ordered MnS<sub>0.5</sub>Se<sub>0.5</sub> (#156) was studied in PW91 (remark: not the ground state), where its cell volume per atom equals 24.1 Å3/atom.
SRO (SrRuO<sub>3</sub>) (#140) was studied in MACE-MPA-0 (machine-learned potential) (remark: without LO-TO splitting), where its highest optical phonon frequency at Γ equals 594 1/cm.
A 2D slab of ordered AlTe<sub>0.5</sub>Se<sub>0.5</sub> (ε<sub>biax</sub> = +1% in plane) was studied in PET-OMat-S+D3(BJ) (machine-learned potential), where its strain energy per atom equals 1.683 meV per atom and its avg. in-plane σ<sub>2D</sub> (tension > 0) equals 0.795 N/m.
Measurements on TiO2 (Pbcn) find an optical gap of 3.18 eV (nanostructure, roughly, taken as an indirect gap, at an unstated temperature, by EELS and diffuse reflectance, on a nanocrystalline powder). titanium dioxide-II (#60) was studied in PBE0, where its theoretical bandgap equals 4.87 eV.
As measured, Te (P3221) has a volume of 33.94 Å³/atom (diffraction). Within GGA-PBE, trigonal tellurium is found to have a cell volume per atom of 34.6 Å3/atom.
As measured, unstrained SnSb (Fm-3m) has a volume of 28.79 Å³/atom (diffraction). NaCl-type tin antimonide (under biaxial strain of +1% in the (001) plane) was studied in GGA-PBEsol, where its cell volume per atom equals 28.6 Å3/atom.
Within r2SCAN meta-GGA, Mg<sub>2</sub>Cd<sub>2</sub>ZnHgTe<sub>6</sub> (#5) (under biaxial strain of -0.5% in the (100) plane) is found to have a hole effective mass m<sub>h</sub>* harmonically averaged over directions of 0.267 m_e, a strain energy per atom of 0.223 meV per atom and a half-trace of the in-plane stress tensor (compression negative) of -0.216 GPa.
Experimentally, unstrained NaAlH4 (I41/a) has a volume of 11.92 Å³/atom (diffraction). Within PBE+D3, tetragonal sodium alanate (under biaxial strain of -4.5% in the (001) plane) is found to have a cell volume per atom of 10.5 Å3/atom.